DFT results

| formula | space group | system | method | remark | result | experimental value |
|---|---|---|---|---|---|---|
| L11 CoPt | R-3m | (11-20) surface, 8.0 Å film | GGA-PBEsol | - | work function 4.96 eV | - |
| (1 0 0)-oriented Ti5WC6 surface | No. 12 | d_slab = 6.4 Å | SevenNet-l3i5 (machine-learned potential) | - | surface energy 1.86 J/m2 | - |
| wurtzite CuI | No. 186 | point defect Zn_Cu, 1 of 18 replaced | MACE-MPA-0 (machine-learned potential) | - | substitution energy -0.25 eV | - |
| (1 1 0)-oriented Al3Ag2Ni surface | No. 123 | d_slab = 4.2 Å | GGA-PBE | - | work function 4.34 eV | - |
| Ga2In2SSe3 | No. 160 | point defect Vac_Ga^0 (next to 1 In and 3 S), simulation box of 32 atoms | PBE+D3(BJ) | - | mean outward shift of the defect site's first shell of neighbours -0.489 Å; largest shift of a host atom 1.218 Å | - |
| TiHf2S6 | No. 12 | 2D sheet, thickness 1 layer | SevenNet-l3i5+D3(BJ) (machine-learned potential) | - | cleavage energy 0.44 J/m2 | - |
| (0 0 1)-oriented rocksalt NbC surface | - | d_slab = 17.9 Å | PW91 | doubtful: it includes the strain energy of another functional's geometry | surface energy 1.41 J/m2 | NbC (Fm-3m): mean surface energy 2.35 J/m² |
| (10-10)-oriented InN surface | - | d_slab = 12.4 Å | GGA-PBE | - | mean distance to the nearest neighbour 2.133 Å; distance between the film's outermost nuclei 10.35 Å; shortest distance between two atoms 2.060 Å | - |
| TaZrSe2Te2 | No. 10 | point defect Vac_Zr^0, 24-atom host supercell, chemical potentials taken from the elemental phases | GGA-PBEsol | - | defect formation energy 3.89 eV | - |
| Zn5S2Se3 | No. 119 | - | GGA-PBE | - | volume 22.1 Å³/atom | - |
| InAlGa2P4 | Cm | - | r²SCAN | - | calculated smallest direct gap 1.588 eV | - |
| (11-20)-oriented Mo2MnMgN4 surface | No. 164 | d_slab = 4.3 Å | r²SCAN | - | density of states within about 0.2 eV of the Fermi level 0.442 states/eV per atom; spin polarisation near the Fermi level 24.92 %; largest spin moment on one atom 2.787 μB | - |
| (1 0 0)-oriented HgAg2SiTe4 surface | No. 121 | d_slab = 6.3 Å | GGA-PBEsol | - | electron affinity 4.13 eV | - |
| In3YN4 | No. 221 | point defect In_Y^0, 32-atom host supercell, chemical potentials taken from the elemental phases | r²SCAN | - | defect formation energy 3.64 eV | - |
| (1 0 0)-oriented PtMo surface | No. 51 | d_slab = 6.7 Å | GGA-PBE | - | mean distance to the nearest neighbour 2.705 Å; distance between the film's outermost nuclei 4.435 Å; shortest distance between two atoms 2.676 Å | - |
| SiGe | No. 156 | point defect Bi_Ge (site 5 of 6), 1 of 18 replaced | GGA-PBEsol | - | substitution energy 1.41 eV | - |
| rhombohedral MoS2 | - | 2D sheet, thickness 1 layer | HSE | - | ionization energy 6.42 eV | MoS2 (2H monolayer, P63/mmc): ionisation energy 6.02 eV (monolayer, UPS) |
| VHf2Se6 | No. 12 | - | PBE+D3(BJ) | - | volume 22.4 Å³/atom | - |
| Al2GaPAs2 | No. 8 | point defect Te_P, 1 of 6 replaced | vdW-DF-cx | doubtful: it includes the strain energy of another functional's geometry | substitution energy 1.43 eV | - |
| (1 1 0)-oriented chalcopyrite SnBeAs2 surface | - | d_slab = 11.9 Å | GGA-PBEsol | - | calculated band gap 0.28 eV | - |
| IrCoCu2Al4 | Cmm2 | Ni substituting for Co, 1 in 4 | RPBE | - | density of states within about 0.4 eV of the Fermi level 0.175 states/eV per atom | - |
| CdHgSTe | P3m1 | (11-20) surface, 4.4 Å film | r2SCAN+D3(BJ) | doubtful: it includes the strain energy of another functional's geometry | surface energy 0.24 J/m2 | - |
| GeSi5N8 | No. 82 | point defect Al_Si (site 2 of 2), Al doping level: 10% | PBEsol+D3(BJ) | - | calculated widest gap near the Fermi level 3.327 eV; calculated gap between filled and empty levels 0.000 eV | - |
| (11-20)-oriented w-BN surface | - | d_slab = 7.6 Å | GGA-PBE | - | electron affinity 2.66 eV | BN (cubic, F-43m): electron affinity -0.3 eV |
| PtNiCu2 | C2/m | - | r²SCAN | - | density of states within about 0.2 eV of the Fermi level 0.566 states/eV per atom | - |
| ZrCl4 | No. 13 | - | LDA | doubtful: it includes the strain energy of another functional's geometry | energy of formation -1.99 eV/atom | formation enthalpy -981 kJ/mol, or -2.03 eV/atom (298 K) |
| Au2Rb5CsGe8 | No. 25 | - | GGA-PBEsol | doubtful | hole mass (harmonic mean over directions) 0.480 m_e | - |
| PtSn2S3Se3 | No. 8 | 2D sheet, thickness 1 layer | r²SCAN | doubtful: it includes the strain energy of another functional's geometry | energy of formation -0.45 eV/atom | - |
| WSSe | No. 160 | 2D sheet, thickness 1 layer | rSCAN | doubtful | ionization energy 6.02 eV | - |
| (0 1 0)-oriented Ge7C surface | No. 8 | d_slab = 3.8 Å | PBE+D3 | doubtful: it includes the strain energy of another functional's geometry | surface energy 0.75 J/m2 | - |
| HfGe2SiO8 | P2 | neutral Ge vacancy (site 2 of 2), 24-atom cell | GGA-PBE | - | net spin moment of the cell 4 μB; largest spin moment on one atom 0.541 μB | - |
| (11-20)-oriented GeS surface | No. 160 | d_slab = 11.3 Å | RPBE | doubtful: the cells may differ in a second way, such as a distortion that only some of them made, so their differences needn't come from the stated change | calculated smallest direct gap 0.850 eV | bulk GeS (Pnma): smallest direct gap 1.7 eV (single crystal, 20 K, photoreflectance) |